L12 ScAl3: theory against experiment

Poisson's ratio: calculated: DFT (r2SCAN) 0.17; DFT (LDA) 0.174; optB86b-vdW 0.183; PBE0 0.168; r²SCANh 0.166; B3LYP 0.184; DFT (PBEsol) 0.183; HSEsol 0.169; BLYP 0.203; vdW-DF3-opt2 0.184; DFT (PBE) 0.185; r²SCAN0 0.162; rev-vdW-DF2 0.184; hybrid DFT (HSE06) 0.172 | measured: 0.22 (L1_2, 298 K); 0.201